compound; space group; case; observed; functional; remark; result
In6Se7; P21/m; at 3 GPa; In6Se7 (P21) at ambient pressure: volume 25.55 Å³/atom (diffraction); r²SCAN; -; volume 25 Å³/atom
CaIrO3-type gallia; Cmcm, orthorhombic; -; Ga2O3 (beta, monoclinic, C2/m): band gap 4.6 eV (powder, 300 K, diffuse reflectance); PBE0@PBE; -; calculated band gap 3.8 eV
Ag3Au; Pmmn, orthorhombic; -2.4% axial strain in the [010] direction; -; GGA-PBEsol; -; "longest distance from Ag to its first shell of neighbours 2.912 Å; mean transverse strain 0.863 %"
SnZnSi2O6; C2/c; +1.5% biaxial strain in the (100) plane; -; GGA-PBEsol; -; "energy relative to the unstrained cell 1.794 meV/atom; mean in-plane stress, positive in tension 1.584 GPa"
InY2N3; P-3m1, trigonal; -; -; r²SCAN; -; lowest optical phonon at the zone centre (negative if imaginary) 96.37 cm⁻¹
Mn2OSe; P-4m2, tetragonal; -2% biaxial strain parallel to (001); -; GGA-PBEsol; -; volume 16 Å³/atom
AlGa3Sb4; P-43m; +2.4% uniaxial strain along [111]; -; PET-MAD-S 1.6+D3(BJ) (machine-learned potential); -; "energy relative to the unstrained cell 4.703 meV/atom; uniaxial stress, positive in tension 2.167 GPa"
ZnO; P42/mnm; -; ZnO (P63mc): highest zone-centre phonon 552 cm⁻¹ (the silent B1 mode, at 10 K, by inelastic neutron scattering, on a single crystal); GGA-PBEsol; without LO-TO splitting; highest zone-center phonon 572 cm-1
magnesium orthosilicate (Mg2SiO4); P-3m1, trigonal; +3% biaxial strain parallel to (10-10); unstrained Mg2SiO4 (spinel, Fd-3m): highest zone-centre phonon 837 cm⁻¹ (powder, micro-Raman); PET-OMat-S+D3(BJ) (machine-learned potential); without LO-TO splitting; highest zone-center phonon 914 cm-1
TiSnSr2O6; P4/mmm, tetragonal; lattice parameters set to Ba2SnTiO6 values; -; GGA-PBE; -; calculated smallest direct gap 1.742 eV
ordered AlSb0.25As0.5P0.25; P-42m, tetragonal; lattice parameters set to Ga4SbAs2P values; -; GGA-PBE; -; "mean distance to the nearest neighbour 2.478 Å; mean distance from the Al site to its 4 nearest neighbours 2.518 Å"
SrTaP2Cl; Ima2; +3.6% biaxial strain in the (001) plane, other dimensions held; -; GGA-PBEsol; doubtful; density of states within about 0.2 eV of the Fermi level 0.158 states/eV per atom
ordered CdSn0.5Si0.5O3; R3, rhombohedral; -; -; MACE-MPA-0+D3(BJ) (machine-learned potential); -; "shear modulus (Hill average) 47.76 GPa; Young's modulus (Hill average) 129.3 GPa; elastic constant C11 285.9 GPa; elastic constant C12 139.1 GPa; elastic constant C13 80.13 GPa; elastic constant C33 196.6 GPa"
2H-silicon carbide; -; -0.5% axial strain in the [0001] direction; unstrained SiC (P63mc): volume 10.34 Å³/atom (diffraction); PET-OMAD-S (machine-learned potential); -; volume 10 Å³/atom
Ta3NbC2; P21/m; -; -; WC; -; density of states within about 0.4 eV of the Fermi level 0.335 states/eV per atom
theta-TaN; P-6m2; -; TaN (ε, hexagonal, P-62m): band gap 0 eV (a metal, no gap); WC+SOC; -; calculated band gap 0.0 eV
ordered Ta0.5Nb0.5N; P-6m2, hexagonal; -; -; r²SCAN; doubtful; density of states within about 0.2 eV of the Fermi level 0.048 states/eV per atom
SnSi2Ge3; P3m1, trigonal; +3% biaxial strain parallel to (0001); -; GGA-PBEsol; -; strain normal to the (0001) plane -1.184 %
ordered SrZr0.5Ti0.5O3; Fm-3m, cubic; -; -; r²SCAN; -; volume 13 Å³/atom
GeZnO2; Cmmm, orthorhombic; -; -; HSE06@PBE; -; calculated smallest direct gap 1.815 eV
ordered W0.25Mo0.75O3; -; two-dimensional crystal, biaxially strained in plane by -2%; -; GLLB-SC; -; calculated smallest direct gap 3.514 eV
ordered GaP0.6Sb0.4; R3m, rhombohedral; -; -; PET-MAD-S 1.6+D3(BJ) (machine-learned potential); -; lowest optical phonon at the zone centre (negative if imaginary) 39.48 cm⁻¹
Ru2LaKO6; P4/mmm, tetragonal; -; -; SevenNet-l3i5 (machine-learned potential); -; volume 13 Å³/atom
LiNiZr2F11; C2/m; -; -; PBE+U; -; volume 14 Å³/atom